Q: What does DFT (LDA) give for Na2CaHfTe4 (space group P2/m)?
A: The calculated energy gap is 0.2 eV.

Q: What does DFT-PBEsol give for nickelous oxide (NiO) (space group R-3m) (-0.75% axial strain in the [1-100] direction) (remark: doubtful)?
A: The orientationally averaged effective hole mass (harmonic average) is 0.909 mₑ.
In experiments on unstrained NiO (rocksalt, Fm-3m), the hole mass is 6 m_e.

Q: What does PET-MAD-S 1.6 (machine-learned potential) give for Ti2Pd3NiGe3 (space group Amm2) ((001) in-plane biaxial strain of -0.75%)?
A: The V/N is 15 A^3/atom.

Q: What does rev-vdW-DF2 give for Y2GeCl2 (space group R-3m)?
A: The heat of formation is -1.8 eV/atom.

Task: estimate the DFT-PBEsol result for B3 beryllium monosulfide ((001) in-plane biaxial strain of -1%).
Answer: calculated E_g^dir 5.506 eV

Task: estimate the mBJ result for potassium acid fluoride (KHF2) (space group P63/mmc) (using the TlHF2 cell parameters).
Answer: effective mass of electrons 0.80 mₑ

Task: estimate the DFT-r2SCAN result for IrSe2 (space group Pa-3).
Answer: V/N 18 A^3/atom
In experiments on IrSe2 (Pnma), the volume is 19.35 Å³/atom (diffraction).

Task: estimate the SevenNet-l3i5 (machine-learned potential) result for zinc monoselenide (ZnSe) (space group P63/mmc).
Answer: relative energy E_rel vs. the P63mc (form 1) polymorph 305.7 meV/atom

Q: What does SevenNet-l3i5 (machine-learned potential) give for SnZnGe2O6 (space group R3) (R3 order with 58% unlike pairs)?
A: The energy per atom referenced to the R3-ordered phase with 100% unlike pairs is -17.29 meV/atom.

Q: What does revTPSS give for LaGaAsBi (space group C2221)?
A: The calculated energy gap is 0.0 eV.

Task: estimate the DFT-PBEsol result for UIrAl (space group P-62m).
Answer: magnetic moment 0.5 μB/atom
Measurements on UIrAl (P-62m) find a net moment of 0.32 μB/atom (at a low temperature, by magnetisation measurements, on a single crystal).

Task: estimate the SOGGA result for Ba2AgAl (space group R3m).
Answer: DOS near E_F (about ±0.2 eV) 0.800 states/eV per atom and mean Fermi velocity ⟨v_F⟩ 2.629 10⁵ m/s